First-principles data

MnFe₈Pt₂Pd in Amm2, no. 38, shear strain of +6.75% between the [001] and [010] directions; r²SCAN (remark: not the ground state); spin polarization ratio near the Fermi energy: -60.92 %; maximum site-projected spin moment: 3.858 μB; E(ε) − E(0): -6.593 meV atom⁻¹; shear stress τ: -1.583 GPa
Co₇In in Fm-3m, no. 225; rSCAN; spin polarization ratio near the Fermi energy: -64.20 %; maximum site-projected spin moment: 1.881 μB
TiIrCoCu in F-43m, no. 216; HSE06 (remark: doubtful); spin polarization ratio near the Fermi energy: -72.28 %
V2FePd5 in P-4m2, on the lattice of V2FeCu5; PBEsol (remark: doubtful); spin polarization ratio near the Fermi energy: -26.91 %; maximum site-projected spin moment: 1.374 μB
RuPd₈ in I4/mmm, no. 139; PBEsol; spin polarization ratio near the Fermi energy: 3.31 %; shear modulus (VRH average): 70.25 GPa; Hill-averaged Young's modulus: 189.5 GPa; single-crystal elastic constant C11: 323.1 GPa; single-crystal elastic constant C12: 123.3 GPa; single-crystal elastic constant C13: 179.6 GPa
MnNb₂S₄Se₂ in P3m1, no. 156, ferromagnetic (10-10) planes stacked antiferromagnetically; rVV10 (remark: doubtful); spin polarization ratio near the Fermi energy: -2.53 %
Fe₃Ni in P6₃/mmc, no. 194, pressure: 8 GPa; PBEsol; spin polarization ratio near the Fermi energy: 57.25 %; maximum site-projected spin moment: 0.878 μB
WTi₃O₈ in Immm, no. 71, +1.2% equibiaxial strain in (001); PBEsol; spin polarization ratio near the Fermi energy: 16.63 %; maximum site-projected spin moment: 0.382 μB
FeIn4 in Im-3m; MS-B86bl; spin polarization ratio near the Fermi energy: 45.49 %; maximum site-projected spin moment: 2.150 μB
FePt6Ag in P4/mmm; PBEsol; spin polarization ratio near the Fermi energy: -12.32 %; maximum site-projected spin moment: 3.166 μB; orbital moment of the most magnetic element: 0.048 μB
Zr₂TaMn₃ in P4/mmm, no. 123, at the lattice parameters of Ti₂TaMn₃; r²SCAN; spin polarization ratio near the Fermi energy: -51.43 %
Pt₅Ni₃ in R-3m, no. 166; PBEsol; spin polarization ratio near the Fermi energy: -61.48 %; maximum site-projected spin moment: 0.818 μB
TlIrCrO₆ in P312, no. 149; r²SCAN (remark: doubtful: the run may have ended in a false, metastable or unconverged electronic or spin state); spin polarization ratio near the Fermi energy: 25.50 %
VNb₂WSe₈ in Pmm2, no. 25; HSE06+D3(BJ) (remark: doubtful); spin polarization ratio near the Fermi energy: -18.16 %
Y₂TiPd₆ in P6/mmm, no. 191; r²SCAN; spin polarization ratio near the Fermi energy: 18.00 %
Fe3Al2 in Fdd2, -2.4% biaxial strain in the (010) plane; r²SCAN; spin polarization ratio near the Fermi energy: -38.50 %; maximum site-projected spin moment: 2.411 μB
Mn₃WO₈ in P2, no. 3; r²SCAN (remark: not the ground state); spin polarization ratio near the Fermi energy: 99.98 %; maximum site-projected spin moment: 3.636 μB
Co₃Zn₄ in R-3m, no. 166; PBEsol; spin polarization ratio near the Fermi energy: -55.29 %; maximum site-projected spin moment: 1.634 μB; Poisson's ratio (Voigt–Reuss–Hill average): 0.402; longitudinal acoustic velocity (polycrystalline average): 4.654 km s⁻¹; polycrystalline transverse sound velocity: 1.885 km s⁻¹; θ_D^el: 277.8 K
Zr₅Au₄Co in P4/mmm, no. 123; r²SCAN; spin polarization ratio near the Fermi energy: 11.09 %; maximum site-projected spin moment: 1.461 μB
CeCuIn₂ in Cmcm, no. 63; PBEsol; spin polarization ratio near the Fermi energy: 81.12 %; maximum site-projected spin moment: 0.699 μB
CeCoSi in P4/nmm, -0.75% uniaxial strain along [001]; PBEsol; spin polarization ratio near the Fermi energy: 75.44 %; maximum site-projected spin moment: 0.592 μB; E(ε) − E(0): 0.321 meV atom⁻¹; uniaxial stress σ (positive in tension): -0.575 GPa
Rb2VBr5 in I4mm; rSCAN; spin polarization ratio near the Fermi energy: 100 %; maximum site-projected spin moment: 1.897 μB
CrSi2 in P4/mmm; PBEsol (remark: not the ground state); spin polarization ratio near the Fermi energy: -27.23 %; maximum site-projected spin moment: 1.425 μB; shear modulus (VRH average): 84.43 GPa; Hill-averaged Young's modulus: 215.3 GPa; single-crystal elastic constant C11: 223.1 GPa; single-crystal elastic constant C12: 113.0 GPa; vs experiment: CrSi2 (P6222): shear modulus 153.3 GPa (single crystal), Young's modulus 354.6 GPa
CaMn₂As₂ in P4/nmm, no. 129; HSE06 (remark: not the ground state); spin polarization ratio near the Fermi energy: -35.23 %; maximum site-projected spin moment: 4.323 μB